With PBE, we obtain for Li2 Nb1 O6 Os1 (space group R3) a lattice parameter a of 5.168 Å, a lattice constant c of 13.72 Å, a crystallographic density D_x of 6.168 g/cm3, a mean nearest-neighbour distance of 1.973 Å, a shortest center-to-vertex distance in the Nb coordination polyhedron of 1.969 Å and a distance from Nb to its farthest first-shell neighbor of 2.020 Å.
Calculations on Bi1 K1 Te2 (space group R-3m) (biaxially strained by -0.8% in the (0001) plane) with WC yield an electron effective mass m* of 0.14 m_0.
With r2SCAN, we obtain for w-boron nitride (space group P63mc) (biaxially strained by +1.5% in the (0001) plane) a strain energy of 8.497 meV/atom and an average in-plane normal stress (+ tensile, − compressive) of 15.39 GPa.
With GW (G0W0@PBE), we obtain for cubic antiperovskite Ca3NP a calculated band gap of 1.36 eV.
With GFN1-xTB (tight binding), we obtain for Al2 B1 In1 P4 (space group P3m1) (+1.5% strain along the [0001] axis, no transverse cell relaxation) (remark: without LO-TO splitting) an ω_max(Γ) of 624 1/cm.
Experimentally, unstrained NbN (P-6m2) has a volume of 10.44 Å³/atom (diffraction). Calculations on WC-type niobium nitride (biaxially strained by +1% in the (0001) plane) with PET-MAD-S 1.6 (machine-learned potential) yield a volume per atom of 11.1 Å3/atom.
Measurements on unstrained MnS (α, Fm-3m) find an ordered moment of 5 μB (for Mn, 4.2 K). Calculations on MnS (manganese sulfide) (space group P63/mmc) (strained +2.25% in shear between [1-100] and [0001]) with PBEsol yield a Fermi-level density of states of 0.044 states/eV per atom and a highest spin magnetic moment among all atomic sites of 3.892 μ_B.
With GFN1-xTB (tight binding), we obtain for WMo2ReS8 (space group Imm2) (+2.4% biaxial strain in the (010) plane, other dimensions held) (remark: doubtful: it relaxed to a cell whose proportions differ from the given one's by over 8%) a D(E) averaged from about 0.4 eV below to about 0.4 eV above E_F of 0.230 states/eV per atom, a strain energy of 11.24 meV/atom and an average in-plane normal stress (+ tensile, − compressive) of 4.210 GPa.
With PET-OMat-S (machine-learned potential), we obtain for O4 Pb1 V1 (space group Cmmm) (remark: not the ground state) a VRH shear modulus G of 72.57 GPa, a Hill-averaged Young's modulus of 190.1 GPa, an isotropic Poisson ratio (VRH) of 0.310, a polycrystalline longitudinal elastic wave velocity v_l of 6.048 km s⁻¹, an aggregate shear-wave velocity V_S of 3.174 km s⁻¹ and a Θ_D (elastic) of 456.9 K.
With PBE, we obtain for H6 Nb1 Sc1 Zr2 (space group Amm2) (under an applied pressure of 1.5 GPa) a D(E) averaged from about 0.2 eV below to about 0.2 eV above E_F of 0.556 states/eV per atom.
With PBE, we obtain for C1 Mo3 Ni2 (space group P4132) a lattice parameter a of 6.679 Å.
Calculations on a sheet of InSb3Se3Te3 with PBEsol yield a mean nearest-neighbour distance of 2.827 Å, a thickness between the outermost atoms of 7.237 Å, a lattice parameter a of 4.113 Å, a b lattice parameter of 7.062 Å and an avg. NN distance at the In site (6 neighbors) of 2.928 Å.
Calculations on Ag4 Hf1 Nb1 Sc2 (space group Pmm2) with LDA yield a D(E) averaged from about 0.2 eV below to about 0.2 eV above E_F of 0.928 states/eV per atom.
With PBEsol, we obtain for LaPb3 (space group Pm-3m) a VRH shear modulus G of 24.38 GPa, a Hill-averaged Young's modulus of 63.85 GPa, an elastic tensor component C11 of 77.21 GPa, an elastic tensor component C12 of 45.21 GPa, an elastic tensor component C44 of 32.33 GPa and an isotropic Poisson ratio (VRH) of 0.309.
With SevenNet-0 (machine-learned potential), we obtain for Li2 O1 Se1 (space group P-6m2) (remark: doubtful: it relaxed to a cell whose proportions differ from the given one's by over 8%) an elastic tensor component C44 of 6.87 GPa.
With LDA, we obtain for a 2D sheet of SiTe2 (silicon ditelluride) a D(E) averaged from about 0.2 eV below to about 0.2 eV above E_F of 0.443 states/eV per atom.
With optB88-vdW, we obtain for Ag2PdSn (space group P3m1) (at 8 GPa) a D(E) averaged from about 0.4 eV below to about 0.4 eV above E_F of 0.362 states/eV per atom.
With PBEsol, we obtain for Al6 As2 P1 Sb3 (space group P3m1) (biaxially strained by +2.25% in the (0001) plane) an electron effective mass m* of 0.21 m_0.
As measured, Ta2N (P-31m) has a = 5.285, c = 4.919 Å (β). As measured, Ta2N (hexagonal, P63/mmc) has a density of 15.86 g/cm³ (theoretical (X-ray) density). With PBEsol, we obtain for β-ditantalum nitride a crystallographic density D_x of 15.86 g/cm3, a mean nearest-neighbour distance of 2.139 Å, a lattice parameter a of 5.267 Å, a lattice constant c of 4.916 Å and an avg. NN distance at the Ta site (3 neighbors) of 2.146 Å.
With GFN1-xTB (tight binding), we obtain for B4 N3 Sb1 (space group Pmm2) a calculated band gap of 0.00 eV.
With PBE+U, we obtain for B4 Fe3 Nd1 O12 (space group C2) an enthalpy of formation of -2.58 eV per atom.
Experiment gives unstrained SiC (R3m) a volume of 10.35 Å³/atom (diffraction). With MEAM (force field), we obtain for 4H-SiC (space group P63mc) (-1.5% biaxial strain in the (0001) plane) a volume per atom of 10.1 Å3/atom.
Calculations on Ga8 N5 P3 (space group P3m1) with r2SCAN+D3(BJ) yield an enthalpy of formation of 0.02 eV per atom.
With PBE+D3(BJ), we obtain for Fe1 I2 P2 Ta1 (space group P-6m2) a volume per atom of 20.7 Å3/atom.